Calculated properties

Q: What does DFT (r2SCAN) give for trigonal Nb4TiMo (space group P-3m1)?
A: The atomic volume is 17.3 Å³/atom.

Task: estimate the hybrid DFT (HSE06) result for monoclinic NiCuAg3 (space group Cm) (under 16 GPa pressure).
Answer: atomic volume 13.5 Å³/atom

Q: What does DFT (r2SCAN) give for orthorhombic K2NaLiZn2Se4 (space group C222)?
A: The atomic volume is 24.5 Å³/atom.

Q: What does DFT (PBEsol) give for Hf3Ti3MoW2Cu3 (space group Imm2)?
A: The atomic volume is 15.9 Å³/atom.

Q: What does PBE0 give for Ba2CrSbO6 (space group Fm-3m) (+1.5% biaxial strain in the (111) plane)?
A: The atomic volume is 13.3 Å³/atom.

Q: What does r2SCAN+D3(BJ) give for trigonal GaAlTeS (space group P3m1) (biaxially strained by -2.4% in the (0001) plane)?
A: The atomic volume is 25.1 Å³/atom.

Task: estimate the DFT (r2SCAN) result for Nb3VC2N2 (space group R-3m).
Answer: atomic volume 10.5 Å³/atom

Q: What does HISS give for hexagonal GdCo3Pt2 (space group P6/mmm)?
A: The atomic volume is 17.1 Å³/atom.

As measured, ZnCN2 (I-42d) at ambient pressure has a volume of 13.16 Å³/atom (293 K, diffraction).
Q: What does r2SCAN+D4 give for tetragonal ZnCN2 (space group I-42d) (under 6 GPa pressure)?
A: The atomic volume is 11.6 Å³/atom.

Q: What does DFT (r2SCAN) give for rhombohedral NiSnSb (space group R-3m)?
A: The atomic volume is 20.8 Å³/atom.

Task: estimate the SevenNet-l3i5 (machine-learned potential) result for tetragonal CoIrNi2Cu8 (space group I4/mmm).
Answer: atomic volume 11.8 Å³/atom

When unstrained ScVO4 (I41/amd) is measured, the volume is 11.72 Å³/atom (diffraction).
Q: What does r2SCAN+rVV10 give for scheelite-type ScVO4 (biaxially strained by -0.75% in the (001) plane)?
A: The atomic volume is 10.2 Å³/atom.

Q: What does PET-OMat-S (machine-learned potential) give for tetragonal CaPdRuGe2 (space group I-4m2)?
A: The atomic volume is 18.6 Å³/atom.

Task: estimate the SCAN result for Ba2SrPbTe4 (space group P2/m).
Answer: atomic volume 40.0 Å³/atom

Task: estimate the DFT (PBEsol) result for tetragonal Ni6SiSb (space group P4/mmm).
Answer: atomic volume 11.4 Å³/atom

Task: estimate the rev-vdW-DF2 result for monoclinic TeSe2 (space group C2) (biaxially strained by -0.75% in the (010) plane).
Answer: atomic volume 27.7 Å³/atom

Task: estimate the r2SCAN+SOC result for YRuP (space group P-62m).
Answer: atomic volume 17.0 Å³/atom

Q: What does DFT (PBEsol) give for monoclinic WNi3Pd (space group Cm)?
A: The atomic volume is 12.2 Å³/atom.

Task: estimate the DFT (r2SCAN) result for tetragonal YHfIr2Al (space group I-4m2).
Answer: atomic volume 19.7 Å³/atom

Q: What does hybrid DFT (HSE06) give for orthorhombic Si2Ge3C (space group Imm2) (under 10 GPa pressure)?
A: The atomic volume is 16.5 Å³/atom.

Task: estimate the PBE0 result for tetragonal Cs2Na2OAt2 (space group I4/mmm).
Answer: atomic volume 37.7 Å³/atom

Task: estimate the BEEF-vdW result for Zn2SeTe (space group I-42d).
Answer: atomic volume 27.0 Å³/atom

Q: What does SevenNet-l3i5 (machine-learned potential) give for rhombohedral Cs2FBr (space group R-3m)?
A: The atomic volume is 39.3 Å³/atom.

Q: What does vdW-DF3-opt2 give for tetragonal MgBeGe2P4 (space group I-4) (biaxially strained by -1.2% in the (001) plane)?
A: The atomic volume is 19.5 Å³/atom.

Task: estimate the rMS-RPBEl result for hexagonal MoNi2 (space group P6/mmm).
Answer: atomic volume 12.0 Å³/atom

Task: estimate the DFT (LDA) result for Sc2CS (space group R-3m).
Answer: atomic volume 14.3 Å³/atom

Q: What does revTPSS give for rhombohedral Ba2SrV2O8 (space group R-3m)?
A: The atomic volume is 15.5 Å³/atom.

Task: estimate the HSE03 result for rhombohedral LaAuNiZn (space group R3m).
Answer: atomic volume 20.4 Å³/atom

Q: What does r2SCAN+D3(BJ) give for rhombohedral PbBrI (space group R-3m) (biaxially strained by +1% in the (0001) plane)?
A: The atomic volume is 39.5 Å³/atom.

Task: estimate the hybrid DFT (HSE06) result for tetragonal ZnCd4S4Te (space group I-4).
Answer: atomic volume 25.9 Å³/atom

Task: estimate the PET-OMat-S (machine-learned potential) result for cubic HfWGa4 (space group F-43m).
Answer: atomic volume 16.1 Å³/atom

Experimentally, LuH2 (Fm-3m) has a volume of 10.62 Å³/atom (diffraction).
Q: What does WC give for fluorite-type LuH2?
A: The atomic volume is 10.2 Å³/atom.